First-principles data

Compound, Symmetry, System, Theory, Remark, Result, measured
CuInGeS4, I-4, on the lattice of CuInSiS4, HSE06, -, theoretical bandgap 2.57 eV, -
Al2LiAgSe4, I-4, -, SOGGA, doubtful, hole effective mass (harmonic mean over directions) 0.574 m_0, -
Fe3Ga2Al, P4/mmm, -, BEEF-vdW, -, formation energy per atom -0.13 eV/atom, -
Sr2InRh3O8, R3m, -, PBE0-1/3, -, C44 5.13 GPa; Poisson's ratio (Voigt–Reuss–Hill average) 0.408, -
Cd5SSeTe3, R3m, -1.6% uniaxial strain along [0001], LDA, -, strain energy per atom 1.390 meV per atom; uniaxial tensile stress (negative in compression) -0.914 GPa, -
Cu4FeS4, I-42m, -, PBEsol, without LO-TO splitting, maximum zone-center phonon frequency (no LO-TO splitting) 376 cm⁻¹, -
chalcopyrite MgSiN2, I-42d, +4.5% uniaxial strain along [110], PET-OMat-S (machine-learned potential), -, directionally averaged lattice thermal conductivity κL at 300 K 38.57 W/m-K; lattice thermal conductivity perpendicular to the c axis at 300 K 41.33 W/m-K; c-axis component of the lattice thermal conductivity tensor at 300 K 33.05 W/m-K; mean κ_lat of the monoisotopic crystal at T = 300 K 40.34 W/m-K, "unstrained MgSiN2 (Pna21): thermal conductivity 23 W/(m K) (ceramic, 300 K), thermal conductivity 23 W/(m K) (polycrystal, 300 K)"
Au2ZrHf, P4mm, -, HSE06, -, theoretical bandgap 0.00 eV, -
Ag5Sr, F-43m, pressure: 2 GPa, HISS, -, theoretical bandgap 0.00 eV, -
CoCu8, I4/mmm, -, r2SCAN, -, ρ_calc 9.116 g/cm³; mean NN distance 2.524 Å; lattice constant a 7.575 Å; cell parameter along the c axis 3.602 Å; mean distance between the cobalt site and the 12 closest atoms 2.533 Å, -
L10 PdCo, -, -, MACE-MPA-0 (machine-learned potential), not the ground state, mean atomic volume 13.7 Å3/atom, -
A15 GaV3, Pm-3n, -, HISS, without LO-TO splitting, maximum zone-center phonon frequency (no LO-TO splitting) 285 cm⁻¹, -
BiSbV2O8, P2, "(100) biaxial strain, ε = +1.5%", PBEsol, -, "strain energy per atom 1.179 meV per atom; average in-plane normal stress (+ tensile, − compressive) 0.754 GPa", -
CuAuScMg, F-43m, -, MACE-MPA-0 (machine-learned potential), -, formation energy per atom -0.49 eV/atom, -
ScRbTe2, P-3m1, -, LDA, -, average electron effective mass 0.60 m_0, -
Hf2In, P63/mmc, -, PET-OMAD-S (machine-learned potential), -, formation energy per atom -0.17 eV/atom, -